HSE predicts that LiHfPtAl in F-43m has a volume of 15 Å³ per atom.
GGA-PBEsol gives Sn6Si5Ge in Cm (remark: doubtful: it relaxed to a cell whose proportions differ from the given one's by over 8%) a volume of 27 Å³ per atom.
DFT-LDA predicts that Ru3MoGe2 in P4/mmm has a volume of 14 Å³ per atom.
r2SCAN+D3(BJ) predicts that Ga2K2S3Te in P3m1 (external pressure of 1 GPa) has a volume of 29 Å³ per atom.
GGA-PBEsol gives In2B3As4Sb in Cm a volume of 19 Å³ per atom.
r2SCAN+rVV10 gives Zn3Cd4S5Te2 in R3m (+1% (0001) biaxial strain) a volume of 25 Å³ per atom.
When InCu2Zr (Fm-3m) is measured, the volume is 16.15 Å³/atom (diffraction). GGA-PBEsol gives Heusler InCu2Zr a volume of 16 Å³ per atom.
r²SCAN predicts that Ba2SiGeO6 in P2_1 has a volume of 17 Å³ per atom.
PET-MAD-S 1.6 (machine-learned potential) predicts that Ga2In2S2TeSe in Pm (remark: doubtful: it relaxed to a cell whose proportions differ from the given one's by over 8%) has a volume of 27 Å³ per atom.
GGA-PBEsol gives MgGa2Te4 in P-42m a volume of 31 Å³ per atom.
SevenNet-0 (machine-learned potential) predicts that FeCoO3 in R3c has a volume of 10 Å³ per atom.
HSE predicts that Zn2MgSrSi2 in P-3m1 has a volume of 20 Å³ per atom.
HSE06+D3(BJ) predicts that SbNS2F6 in C2/m (external pressure of 2 GPa) has a volume of 15 Å³ per atom.
HISS gives ZnHg4SSeTe3 in Cm a volume of 30 Å³ per atom.
Experimentally, unstrained Si2N2O (Cmc21) has a volume of 11.70 Å³/atom (diffraction). PET-MAD-S 1.6 (machine-learned potential) predicts that sinoite (Si2N2O) (+1.6% (100) biaxial strain) has a volume of 12 Å³ per atom.
r²SCAN gives InAuMg in F-43m a volume of 22 Å³ per atom.
MACE-MPA-0 (machine-learned potential) predicts that Cr4In in I4/m has a volume of 14 Å³ per atom.
r²SCAN gives Hg2Be2Se3S in Pm a volume of 22 Å³ per atom.
GGA-PBEsol gives AlInSc2N4 in R-3m (+1% uniaxial strain parallel to [0001]) a volume of 11 Å³ per atom.
r2SCAN+D3(BJ)-ATM predicts that AuZn2Y2Ca in I4mm has a volume of 23 Å³ per atom.
r²SCAN predicts that Hg3SeTe2 in I-4m2 (-0.75% uniaxial strain along [100]) has a volume of 33 Å³ per atom.
r²SCAN predicts that Cd6S5Se in P31m has a volume of 26 Å³ per atom.
As measured, PtSe2 (P-3m1) has a volume of 20.18 Å³/atom (diffraction). r2SCAN+rVV10 predicts that sudovikovite (PtSe2) has a volume of 21 Å³ per atom.
As measured, BaS2 (C2/c) has a volume of 29.04 Å³/atom (diffraction). HSE gives BaS2 in Immm a volume of 30 Å³ per atom.